When SrAl₂Te₄ (No. 97) (evaluated at temperature T = 600 K) is calculated with r2SCAN+rVV10, the lattice thermal conductivity is 0.85 W/(m K), the isotopically pure lattice thermal conductivity is 0.85 W/(m K), the lattice thermal conductivity in 100 nm grains is 0.74 W/(m K), the lattice thermal diffusivity is 0.68 mm²/s, the isochoric heat capacity is 1.24 MJ/(m³ K) and the heat capacity weighted anharmonic linewidth percent of frequency is 3.3.

We ran HSE06 with spin–orbit coupling on valence-band holes in caesium sulphide (No. 62) and found that its highest power factor over relaxation time (300 K) is 13 ×10¹⁰ W/(m K² s), its highest power factor over relaxation time (600 K) is 18 ×10¹⁰ W/(m K² s) and its highest power factor over relaxation time (900 K) is 18 ×10¹⁰ W/(m K² s).

When NaZnSiO₃(OH) (No. 19) (evaluated at temperature T = 300 K) is calculated with DFT-r2SCAN, the median free path (heat carriers) is 16 nm, the median speed (heat carriers) is 2.8 km/s and the median lifetime (heat carriers) is 5.6 ps.

We ran r2SCAN with spin–orbit coupling on holes in Sr2AgO2F (R-3m) (remark: The holes are so heavy that they may hop rather than move in bands, which the calculation assumes) and found that its highest power factor over relaxation time (300 K) is 19 ×10¹⁰ W/(m K² s), its highest power factor over relaxation time (600 K) is 26 ×10¹⁰ W/(m K² s) and its highest power factor over relaxation time (900 K) is 28 ×10¹⁰ W/(m K² s).

When LiClO₄·H₂O (No. 15) is calculated with DFT-r2SCAN, the strongest infrared line is 3679 cm-1, the strongest infrared line's intensity is 556 km/mol, the total infrared intensity is 4887 km/mol and the highest polar longitudinal frequency is 3706 cm-1.

When Ag3SiF7 (Cm) is calculated with DFT-r2SCAN (remark: signs depend on the cell's orientation), the second-harmonic coefficient (d33) is 3.39 pm/V, the second-harmonic coefficient (d13) is -2.90 pm/V, the second-harmonic coefficient (d12) is 1.01 pm/V, the second-harmonic coefficient (d11) is -1.00 pm/V, the second-harmonic coefficient (d31) is 0.35 pm/V and the second-harmonic coefficient (d32) is -0.21 pm/V.

When Cu2Cr3HfS8 (Pmna) is calculated with DFT-r2SCAN, the vibrational free energy (50 K) is 43 meV/atom, the vibrational free energy (100 K) is 40 meV/atom, the vibrational free energy (200 K) is 27 meV/atom, the vibrational free energy (298 K) is 4 meV/atom, the vibrational free energy (600 K) is -108 meV/atom and the vibrational free energy (1000 K) is -314 meV/atom.

We ran r2SCAN+U on ordered W₀.₅Mo₀.₅O₂ (No. 65) and found that its energy above hull is 0.0 meV/atom and its density is 8.08 g/cm³.

When AgP₂O₆ (No. 63) is calculated with DFT-r2SCAN, the energy above hull is 0.0 meV/atom, the cohesive energy is 4.77 eV/atom and the density is 3.89 g/cm³.

We ran r2SCAN+rVV10 and r2SCAN on zirconium(IV) molybdate (No. 164) and found that its strongest infrared line is 752 cm-1, its strongest infrared line's intensity is 9644 km/mol, its total infrared intensity is 15355 km/mol and its highest polar longitudinal frequency is 1017 cm-1.

When tetragonal perovskite lead titanium oxide is calculated with DFT-r2SCAN, the highest phonon frequency is 878 cm-1, the highest longitudinal phonon frequency at gamma is 860 cm-1, the mean phonon frequency is 311 cm-1, the Debye temperature of the mean phonon frequency is 596 K, the widest phonon gap is 37 cm-1 and the zero point energy is 57.8 meV/atom. Experiment gives it a Debye temperature of 337 K (polycrystal, calorimetric, specific heat).

We ran DFT-r2SCAN on LaHfTaO6 (P-31c) (at 300 K) and found that its lattice thermal conductivity (a) is 5.1 W/(m K), its lattice thermal conductivity (b) is 5.1 W/(m K) and its lattice thermal conductivity (c) is 3.8 W/(m K).